DFT-PBEsol run on ordered Sn0.375Ge0.375Si0.25 (space group Fmm2, #42) finished: atomic volume = 26 A^3/atom
non-SCC DFTB (tight binding) run on α-quartz SiO2 (space group P3221) finished: atomic volume = 12 A^3/atom; vs experiment: volume 13.03 Å³/atom (diffraction)
r²SCAN+D3(BJ)-ATM run on InGaTe2 (space group P63mc) finished: atomic volume = 33 A^3/atom
PET-OMat-S (machine-learned potential) run on IrNiCoSi6 (space group Imm2, #44) finished: atomic volume = 14 A^3/atom